Simulation summary

tetragonal Na₂HgTe₂ [I4/mmm] / N12 / atomic volume 36.6 Å^3/atom
monoclinic Hf₂TiSSe₅ [Cm] / SCAN+rVV10 / atomic volume 23.7 Å^3/atom
tetragonal Mg₄CuSi [I422] / r2SCAN / atomic volume 18.4 Å^3/atom
rhombohedral CS₁₄ [R3̄m], at 3 GPa / rVV10 / atomic volume 22.1 Å^3/atom [experiment: CS14 (R-3m) at ambient pressure: volume 25.30 Å³/atom (diffraction)]
monoclinic potassium hydrogen sulfide (KHS) [P2₁/m] / PBEsol+D3 (remark: doubtful: it relaxed to a cell whose proportions differ from the given one's by over 8%) / atomic volume 21.3 Å^3/atom
SnFBr [C2/m], at 6 GPa / r²SCAN+rVV10 / atomic volume 19.2 Å^3/atom
trigonal InGaAl₄P₆ [P3m1], (0001) in-plane biaxial strain of -1% / MS0 / atomic volume 21.0 Å^3/atom
orthorhombic chlorine azide (N₃Cl) [Cmc2₁], at 4 GPa / r²SCAN+D3(BJ) / atomic volume 13.8 Å^3/atom
WNi4 [I4/m], +2.4% uniaxial strain along [110] / AM05 / atomic volume 11.3 Å^3/atom [experiment: unstrained WNi4 (I4/m): volume 11.67 Å³/atom (diffraction)]
rhombohedral MgScCo₃Ni [R3m] / PET-OMat-S (machine-learned potential) / atomic volume 13.4 Å^3/atom
rhombohedral ScZn₂SbS₆ [R3] / MACE-MPA-0 (machine-learned potential) / atomic volume 20.3 Å^3/atom
rhombohedral CaGa₂As₂O₇ [R32] / LDA / atomic volume 14.6 Å^3/atom